DFT results

With HISS, we obtain for rhombohedral As2BeCs2K2 (space group R-3m, no. 166) a calculated energy gap of 1.56 eV.
Calculations on monoclinic Mo2SSe2Te3W (space group Cm, no. 8) with r2SCAN+rVV10 yield an average bond length from Se to its 3 closest atoms of 2.532 Å and an average bond length from Te to its 3 closest atoms of 2.719 Å.
With DSH, we obtain for Ta2O5 (space group Cmmm) (+4.5% shear strain between [001] and [100]) a calculated energy gap of 4.63 eV. Measurements on unstrained Ta2O5 (Amm2) find a band gap of 4.0 eV (powder, diffuse reflectance).
With OFR2, we obtain for AgAlO2 (space group P63/mmc) (+1.5% uniaxial strain along [1-100]) a volume per atom of 11.1 Å³/atom. In experiments on unstrained AgAlO2 (P63/mmc), the volume is 11.09 Å³/atom (diffraction).
Calculations on hexagonal GaMnNi (space group P6_3/mmc, no. 194) with PET-OMat-S (machine-learned potential) yield an E_f of -0.26 eV/atom.
Calculations on tetragonal AgCdCuSiTe4 (space group I-4, no. 82) with OFR2 yield an E_f of -0.18 eV/atom.
With optB88-vdW, we obtain for tetragonal CuIn5Y (space group P4/mmm, no. 123) a volume per atom of 23.8 Å³/atom.
With LAK, we obtain for orthorhombic Ru3Sc2Si3Zr (space group Amm2, no. 38) a calculated energy gap of 0.00 eV.